F6IrZn in P-31c, no. 163 by DFT (PBEsol) => total magnetic moment per atom 0.12 μB per atom
Hf2S4Se6Sn3 in P3m1, no. 156, (0001) plane strained biaxially by +1.5% by r2SCAN+D3(BJ) => mean atomic volume 25.1 Å^3/atom
At3P in R-3, no. 148 by r2SCAN+D3(BJ) (remark: doubtful) => electron band mass 0.49 m_0
bixbyite-type Ni2O3 by OFR2 => mean atomic volume 9.1 Å^3/atom
AlCuO2 in R3m, no. 160 by MACE-MPA-0 (machine-learned potential) => mean atomic volume 11.6 Å^3/atom; vs expt.: AlCuO2 (R-3m): volume 10.04 Å³/atom (diffraction)
Cu3Ni in P4/mmm by AM05 (remark: doubtful: it includes the strain energy of another functional's geometry) => formation energy 0.01 eV atom⁻¹
As3Ga7NP3 in R3m, no. 160, at 4.5 gigapascals by r2SCAN meta-GGA => relative change in volume ΔV/V0 -4.639 %
Cu3Pt2 in I4/mmm, no. 139 by PET-MAD-S 1.6 (machine-learned potential) (remark: without LO-TO splitting) => highest phonon wavenumber at q = 0 (without LO–TO splitting) 232 cm-1
Al5Co in P-3m1, no. 164 by r2SCAN meta-GGA => mean atomic volume 14.7 Å^3/atom
BiAlCl6 in R-3 by DFT (PBEsol) => mean atomic volume 24.0 Å^3/atom; vs expt.: BiAlCl6 (P21/c): volume 29.79 Å³/atom (diffraction)
BaInSrZn6 in P-3m1, no. 164, P-3m1 configuration, 100% heteroatomic pairs by DFT (PBEsol) => mean atomic volume 21.2 Å^3/atom
In3PBi2 in P4/mmm by HISS => mean atomic volume 25.7 Å^3/atom